| Crystal | Symmetry | System | Functional | Remark | Result | experiment |
|---|---|---|---|---|---|---|
| monoclinic Ga$_2$Al$_4$O$_9$ (gallium aluminum oxide) | C2/m, monoclinic | - | GGA-PBEsol | - | density 4.45 g/cm³; energy above competing phases 17 meV/atom | - |
| hexagonal NaAuTe (sodium gold telluride) | P6$_3$/mmc, hexagonal | neutral Na monovacancy | r²SCAN | - | change of the net moment by a vacancy 0.00 μB | - |
| Li9Mn7O16 | P-1 | - | r2SCAN+U | - | energy of a vacancy of O in a face 3.30 eV | - |
| hexagonal Ga$_2$Si$_3$O$_9$ | P6$_3$/mcm, hexagonal | - | r²SCAN | - | electronic permittivity 3.22; lowest optical vibration at Γ 60 cm⁻¹; highest vibration at Γ, with the longitudinal shift 1209 cm⁻¹ | - |
| wurtz-stannite CdLi$_2$GeO$_4$ | - | - | HSE06 | - | volume 11.7 Å³/atom | volume 11.65 Å³/atom (diffraction) |
| tetragonal Fe$_3$Co$_4$Ge (iron cobalt germanide) | P4/mmm, tetragonal | - | r²SCAN | - | density 8.56 g/cm³; energy above competing phases 5 meV/atom; cohesive energy 4.79 eV/atom; states at Fermi level 0.24 per eV per atom | - |
| orthorhombic Au$_2$SiTeS$_2$ | Fmmm, orthorhombic | - | r²SCAN | - | electronic permittivity by r2SCAN 5.58 | - |
| rhombohedral NaIrO$_2$ (sodium iridium oxide) | R$\bar{3}$m, rhombohedral | neutral O monovacancy, O-rich | r²SCAN | - | formation energy 3.18 eV | - |
| CuSiAsTe | Pmn21 | - | r²SCAN | - | net magnetic moment 0.00 μB/atom | - |
| PaTc2Sn | Fm-3m | - | r²SCAN | - | net magnetic moment 0.00 μB/atom | - |
| CO2 | R-3c | (21-31) surface | r2SCAN+rVV10 | - | surface energy 0.15 J/m2 | - |
| scheelite ZrGeO$_4$ | - | - | r²SCAN | - | electronic permittivity by r2SCAN 4.53 | - |
| SrRuP | P4/nmm | (001) surface, slab: large | RPBE | - | adsorption energy of CO by RPBE -1.15 eV | - |
| tetragonal Ti$_8$CN$_4$ | P$\bar{4}$m2, tetragonal | isolated Cu impurity | r²SCAN | - | heat of solution of Cu 1.81 eV; heat of solution of Cu at saturation 1.83 eV; change of volume by one atom of Cu 11.4 Å³; excess of the heat at saturation over that from the element 0.02 eV | - |
| monoclinic SrGa$_2$O$_4$ (strontium gallium oxide) | P2$_1$/c, monoclinic | neutral O monovacancy | r²SCAN | - | change of the net moment by a vacancy 0.00 μB | - |
| trigonal Ca$_3$Mg$_2$Cu$_2$P$_4$ (calcium magnesium copper phosphide) | P$\bar{3}$m1, trigonal | N interstitial defect | the study of a defect (r2SCAN, against HSE06's band edges) | - | defect's formation energy in mid-gap, under the growth that favours it 1.91 eV; interstitial's formation energy in mid-gap, from its element 0.71 eV | - |
| tetragonal MgHg$_4$Te$_5$ (magnesium mercury telluride) | I$\bar{4}$m2, tetragonal | Cl interstitial defect | r2SCAN+rVV10 | - | volume that one added Cl atom takes up 22.0 Å³; change of the cell's net moment with one Cl atom added 0.00 μB | - |
| rhombohedral Ba$_3$W$_2$O$_9$ (barium tungsten oxide) | R$\bar{3}$c, rhombohedral | - | HSE06 | - | theoretical band gap 5.13 eV | - |
| triclinic La$_2$B$_4$O$_9$ | P$\bar{1}$, triclinic | - | HSE06 | - | formation energy -3.00 eV/atom | - |
| sinhalite (AlMgBO$_4$) | - | (100) slab | r²SCAN | - | surface energy 1.50 J/m2 | - |
| Th3Si2 | P4/mbm | - | r²SCAN | - | formation energy -0.68 eV/atom | formation enthalpy -279.6 kJ/mol (298 K) |
| rhombohedral Zn$_4$Se$_3$S | R3m, rhombohedral | - | r²SCAN | - | formation energy -0.87 eV/atom | - |
| orthorhombic Ni$_4$Si (nickel silicide) | Cmmm, orthorhombic | - | r²SCAN | the magnetic order is undecided | net magnetic moment 0.19 μB/atom | - |
| orthorhombic Sc$_2$S$_3$ (scandium sulfide) | Fddd, orthorhombic | - | r2SCAN+rVV10 | - | formation energy -2.21 eV/atom | formation enthalpy -1171.5 kJ/mol (298 K) |